orthorhombic ordered W0.5Mo0.5Se2 (Pmmn) (+0.5% biaxial strain parallel to (010)) was studied in PBE+D3(BJ), where its d_max from Mo to its first coordination shell equals 2.537 Å and its relative change in the (010) interplanar spacing equals -0.195 %.
Within vdW-DF-cx, trigonal cesium gold oxide (CsAu3O2) (P-3m1) (remark: doubtful: it relaxed to a cell whose proportions differ from the given one's by over 8%) is found to have a cell volume per atom of 22 Å³/atom.
Within LDA, h-BN (P63/mmc) (-1.5% biaxial strain in the (0001) plane) is found to have a cell volume per atom of 8 Å³/atom. Experiment gives unstrained BN (P63/mmc) a volume of 9.04 Å³/atom (diffraction).
Within GGA-PBE, monoclinic ordered Ga0.5In0.5CuO2 (P2/m) is found to have a mass density of 6.079 g/cc, an average nearest-neighbor distance ⟨d_NN⟩ of 1.920 Å, a unit cell dimension a of 5.547 Å, a cell length b of 3.189 Å, a unit-cell parameter c of 6.100 Å and an angle between the a and c axes of the conventional cell of 108.1 °.
Within GGA-PBEsol, Cu2CdSnO4 (P-3m1) (at 8 GPa) (remark: doubtful) is found to have a magnetic moment per atom of 0.1 Bohr magnetons per atom.
LiCaGa (P-6m2) was studied in LDA (VWN), where its mean density of states in a window of roughly ±0.2 eV centred on E_F equals 0.847 states/eV per atom.
monoclinic AgGaSeTe (Cc) (+1.2% biaxial strain parallel to (001)) was studied in PW91 (remark: doubtful: the gap is so narrow that the bands may be inverted), where its m_e* equals 0.04 m₀.
Sn3SiO8 (Cmmm) was studied in LDA (remark: doubtful: it includes the strain energy of another functional's geometry), where its enthalpy of formation equals -2.2 eV/atom.
Within GGA-PBEsol, rhombohedral ordered Ga0.75Al0.25P0.75As0.25 (R3m) (+3% biaxial strain parallel to (0001)) is found to have a cell volume per atom of 22 Å³/atom.
Within GGA-PBE, orthorhombic LaReFe9Co2 intermetallic (Imm2) is found to have a highest spin moment of any atom of 2.400 μ_B.
monoclinic ordered CoGe0.25Si0.75 (P2_1) was studied in GGA-PBEsol, where its unit cell dimension a equals 4.428 Å, its cell length b equals 4.431 Å, its unit-cell parameter c equals 8.883 Å, its mass density equals 7.482 g/cc, its average nearest-neighbor distance ⟨d_NN⟩ equals 2.306 Å and its angle between the a and c axes of the conventional cell equals 90.24 °.
Within GGA-PBEsol, tetragonal ordered Hf0.5Zr0.25Ti0.25O2 (I-42m) is found to have a cell volume per atom of 11 Å³/atom.